| Formula | Space group | System | Method | Remark | Result | measured |
|---|---|---|---|---|---|---|
| RhAl2 | P4/mmm | - | PBE | without LO-TO splitting | highest Γ-point phonon frequency 357 cm-1 | - |
| Cd3ZnSeTe3 | R3m | at 1 GPa | r2SCAN | - | hole conductivity effective mass (directional harmonic mean) 0.243 m_e | - |
| HfSSe | P-3m1 | at 2 GPa | PBE+D3(BJ) | - | relative change in volume ΔV/V0 -4.670 % | - |
| NbTaW2Mo4 | R-3m | - | PBEsol | - | near-Fermi-level density of states (DOS, window half-width ≈ 0.2 eV) 0.452 states/eV per atom | - |
| tetragonal lead(II) titanate | - | - | MACE-MPA-0 (machine-learned potential) | doubtful: it relaxed to a cell whose proportions differ from the given one's by over 8% | average volume per atom 14.4 A^3/atom | volume = 12.68 Å³/atom (298 K, diffraction) |
| Sr2TiNbO6 | P4/mmm | sheared by +2.25% between the [110] and [001] axes | CHGNet 0.3.0 (machine-learned potential) | - | E_strain 0.977 meV atom⁻¹; shearing stress 1.104 GPa | - |
| NbCl2Br2 | Cm | at 1.5 GPa | PBE0@PBE | - | calculated lowest direct bandgap 2.478 eV | - |
| ditantalum pentoxide (Ta2O5) | Pbam | - | PBE0@PBE | - | calculated bandgap energy 5.55 eV | Ta2O5 (phase not stated): band gap = 4.2 eV (300 K) |
| Ir2Pd | I4/mmm | -3% axial strain in the [001] direction | PET-OMAD-S (machine-learned potential) | - | E_strain 12.47 meV atom⁻¹; longitudinal stress in uniaxial tension (+) or compression (−) -9.363 GPa | - |
| wurtzite indium monoarsenide | - | (11-20) plane strained biaxially by +1% | GFN1-xTB (tight binding) | - | E_strain 1.297 meV atom⁻¹; mean in-plane normal stress in the tension-positive convention 0.763 GPa | - |
| Sr2SnPbO6 | I4/m | - | PBEsol | - | wavenumber of the lowest-lying optical phonon at the Brillouin zone centre (negative if imaginary) -109.2 cm-1 | - |
| AlBN2 | P3m1 | at 20 GPa | LDA | - | effective mass of electrons 0.65 m_e | - |
| HfSnSe4 | Cmmm | - | RPBE+SOC | - | near-Fermi-level density of states (DOS, window half-width ≈ 0.2 eV) 0.194 states/eV per atom | - |
| tetragonal magnesium difluoride | - | (001) plane strained biaxially by -3.6% | PBE+D3 | - | wavenumber of the lowest-lying optical phonon at the Brillouin zone centre (negative if imaginary) -57.39 cm-1 | - |
| FePt3 | P4/mmm | (001) plane strained biaxially by +0.75% | PBEsol | - | average volume per atom 14.4 A^3/atom | unstrained FePt3 (Pm-3m): volume = 14.42 Å³/atom (diffraction) |
| Pb4ZnS4Se | Cm | - | PBE | - | ΔEf -0.59 eV/atom | - |
| HfTi2ZrO8 | Pmm2 | sheared by +3.6% between the [010] and [001] axes | PBEsol | - | hole conductivity effective mass (directional harmonic mean) 1.716 m_e; E_strain 1.442 meV atom⁻¹; shearing stress 1.038 GPa | - |
| cadmium metagermanate (CdGeO3) | R-3c | - | PBEsol | doubtful | average high-frequency dielectric constant 5.209; static refractive index n(0) averaged over directions 2.282 | - |
| WVN2 | C2/c | - | PET-OMat-S (machine-learned potential) | - | average volume per atom 9.5 A^3/atom | - |
| Hf2Zr3TaN6 | P3m1 | -4.5% biaxial strain in the (0001) plane, other dimensions held | LDA | - | near-Fermi-level density of states (DOS, window half-width ≈ 0.4 eV) 0.294 states/eV per atom | - |
| HfSn2SiO8 | Pmmm | +2% biaxial strain in the (001) plane | PBE | - | effective mass of electrons 0.25 m_e | - |
| HfPtSi2 | Pmn21 | (001) plane strained biaxially by -2.4% | PBE | - | longest Pt bond length in the first coordination shell 2.751 Å; strain along the (001) plane normal 2.936 % | - |
| ZrTiN2 | P4/mmm | -2.4% biaxial strain in the (001) plane | PBE | - | near-Fermi-level density of states (DOS, window half-width ≈ 0.2 eV) 0.413 states/eV per atom; average electron speed at the Fermi level 7.145 10⁵ m/s; E_strain 25.03 meV atom⁻¹; mean in-plane normal stress in the tension-positive convention -16.03 GPa | - |
| HfWV2S8 | P2/m | - | PBE | - | near-Fermi-level density of states (DOS, window half-width ≈ 0.4 eV) 0.652 states/eV per atom | - |
| Ca2SbI | P3m1 | - | PBEsol | - | single-crystal elastic constant C33 51.29 GPa; single-crystal elastic constant C44 0.51 GPa; Voigt-Reuss-Hill Poisson ratio ν_VRH 0.416 | - |
| hexagonal zinc monoselenide | - | - | MACE-MPA-0+D3(BJ) (machine-learned potential) | - | wavenumber of the lowest-lying optical phonon at the Brillouin zone centre (negative if imaginary) 53.38 cm-1 | - |
| HfZr2VN4 | C2/m | - | r2SCAN | - | near-Fermi-level density of states (DOS, window half-width ≈ 0.2 eV) 0.204 states/eV per atom; spin polarization near the Fermi level -39.48 %; highest spin moment of any atom 1.979 Bohr magnetons | - |
| wolfram (W) | Im-3m | - | PBEsol | - | single-crystal elastic constant C44 153.1 GPa; Voigt-Reuss-Hill Poisson ratio ν_VRH 0.291; aggregate compressional wave velocity VP 5.249 km s⁻¹; polycrystalline shear wave velocity 2.849 km s⁻¹; ΘD (elastic) 378.0 K | C44 = 151 GPa (bcc, single crystal, 298 K), Poisson's ratio = 0.28 (bulk), longitudinal speed of sound = 5208 m/s (bcc, polycrystal), transverse speed of sound = 2890 m/s (298 K, annealed), Debye temperature = 400 K (compiled low-temperature limit) |
| YPdZnAl | F-43m | - | MACE-MPA-0 (machine-learned potential) | - | aggregate compressional wave velocity VP 3.969 km s⁻¹; polycrystalline shear wave velocity 1.082 km s⁻¹; ΘD (elastic) 139.2 K | - |
| CaAl2HfO6 | R32 | at 9 GPa | MACE-MPA-0 (machine-learned potential) | - | average volume per atom 9.6 A^3/atom | - |
| PbSb2S2Te2 | R3m | - | rev-vdW-DF2 | - | average volume per atom 28.0 A^3/atom | - |
| Sn3ReS8 | P-6m2 | - | WC | doubtful: it includes the strain energy of another functional's geometry | ΔEf -0.20 eV/atom | - |